At the DFT-r2SCAN level, hafnium zirconium arsenide (HfZrAs) (Pnma) shows an average volume per atom of 19.6 Å3/atom.

At the r²SCAN+rVV10 level, LiCuSe2 (P21/c) shows a ΔEf of -0.55 eV per atom.

At the DFT-r2SCAN level, a (111) slab of Li-Ca compound Li3Ca2 (Fdd2) (remark: on the Li2Ca side of (111), next to Ca and Li) shows a r2SCAN dissociative adsorption energy of NH3 (adjacent fragments) of -2.01 eV.

At the r²SCAN+rVV10 level, Sc3Te2Se (C2/m) shows a ΔEf of -1.48 eV per atom.

At the r²SCAN+rVV10 level, a (110) slab of scandium cobalt carbide (Sc3CoC4) (Immm) shows a surface energy of 2.14 J/m².

Experiment gives SrTiO3 (I4/mcm) a volume of 11.84 Å³/atom (diffraction). According to DFT-HSE06, tetragonal strontium titanium oxide has an average volume per atom of 11.8 Å3/atom.

According to DFT-r2SCAN, W as a dilute alloying solute in scandium hafnium nitride (ScHf5N5) (C2/m) has a tungsten heat of solution of 1.73 eV, a W solution enthalpy at saturation of 1.79 eV and a W impurity relaxation volume Ω_rel of -5.2 Å3.

According to DFT-r2SCAN, Sr2HoSbO6 (Fm-3m) has a ΔEf of -2.92 eV per atom.

According to DFT-HSE06, Y5Si3N9 (Cmce) has a computed minimum direct energy gap of 3.04 eV.

According to derived from HSE06, and from the study of a defect (r²SCAN, against HSE06's band edges, with one trapped carrier's self-interaction removed), a calcium atom occupying a thulium lattice site in thulium sesquisulfide (P2_1/m) (remark: 4f levels left out) has a depth of the dopant acceptor level from the nearest band edge of 0.21 eV.

Measurements on GeS2 (amorphous) find a bulk modulus of 13.5 GPa. According to DFT-r2SCAN, germanium(IV) sulfide (I-42d) has an incompressibility of 24 GPa.

Measurements on CuZn2GaS4 (I-42m) find a volume of 19.03 Å³/atom (299 K, diffraction). At the DFT-HSE06 level, CuZn2GaS4 (I-42m) shows an average volume per atom of 19.5 Å3/atom.

At the DFT-r2SCAN level, VSiO3 (C2/c) shows a maximum atomic magnetic moment μ_max of 2.21 μB, a magnetic polarization J of 0.00 T and a min(E_non-FM) − EFM of -195 meV per magnetic atom.

According to DFT-r2SCAN, Sr16Al24PO48Se3 (F-43m) (remark: the magnetic order is undecided) has a maximum atomic magnetic moment μ_max of 0.62 μB, a magnetic polarization J of 0.01 T and an abs(P(EF)) of 100 %.

At the DFT-r2SCAN level, the (01-15) surface of PrMg2Ni8Pd (R-3m) shows a surface energy of 1.70 J/m².

According to r²SCAN+rVV10, CrSi8As7S8 (P1) (remark: the magnetic order is undecided) has a net magnetization of 0.12 Bohr magnetons per atom.

At the DFT-HSE06 level, cesium samarium sulfide (CsSmS2) (R-3m) (remark: 4f levels left out) shows a computed minimum direct energy gap of 3.49 eV and a computed electronic band gap Eg with SOC included of 2.93 eV.

According to DFT-r2SCAN, wurtzite-stannite CCdTS has a ΔEf of -0.53 eV per atom.

At the DFT-r2SCAN level, CsBiO2 (C2/c) shows a lowest antisite pair formation energy of 1.91 eV.

At the DFT-r2SCAN level, the (114) surface of AgAl3As2Te2 (P-4m2) shows an adsorption energy of the undissociated CH4 molecule with the r²SCAN meta-GGA of -0.11 eV.

At the DFT-HSE06 level, InGeSe (R-3m) shows a computed band gap of 0.75 eV.

At the QSGW with the vertex level, magnesium mercury cadmium telluride (MgHg2CdTe4) (I-42m) shows a vertex-corrected QSGW band gap of 1.53 eV and a lowest direct QP bandgap (QSGW incl. vertex correction) of 1.53 eV.

At the DFT-r2SCAN level, Ti5CN4 (R-3m) shows a crystal density of 5.31 g/cc, a formation energy with respect to competing phases of 11 meV/atom, a cohesive energy Ec of 6.78 eV per atom and a DOS at EF of 0.39 per eV per atom.

At the the study of doping limits (r²SCAN+rVV10, against HSE06's band edges) level, MgGeAs2 (I-42d) shows an E_pin(p-type) − E_VBM of 0.14 eV and an E_CBM − E_pin for n-type doping of 0.17 eV.

According to DFT-r2SCAN, bismuth telluride (Bi8Te3) (R-3m) has a ΔEf of -0.12 eV per atom.

At the DFT-r2SCAN level, hafnium platinum germanide (HfPtGe) (Pnma) (elements: metals) shows a lowest antisite pair formation energy of 2.38 eV.

At the DFT-r2SCAN level, scandium ruthenium phosphide (Sc5Ru19P12) (P-62m) shows an average volume per atom of 14.3 Å3/atom.

As measured, VO2 (P42/mnm) has a volume of 9.77 Å³/atom (diffraction). According to DFT-r2SCAN, rutile VO2 (P42/mnm) has an average volume per atom of 9.7 Å3/atom.

At the DFT-r2SCAN level, mercury beryllium telluride (Hg3BeTe4) (I-42m) shows a net magnetization of 0.00 Bohr magnetons per atom.

According to DFT-HSE06, La3Sb5O12 (I-43m) has a computed minimum direct energy gap of 4.35 eV, a computed electronic band gap Eg with SOC included of 4.34 eV, a crystal density of 5.77 g/cc and a formation energy with respect to competing phases of -38 meV/atom.

Measurements on MgSe (zinc blende, F-43m) find a band gap of 4.05 eV (300 K). At the DFT-r2SCAN level, B4 magnesium selenide shows a computed minimum direct energy gap of 3.35 eV.

According to DFT-HSE06, HgZnAsBr (Pmma) has a computed band gap of 2.29 eV.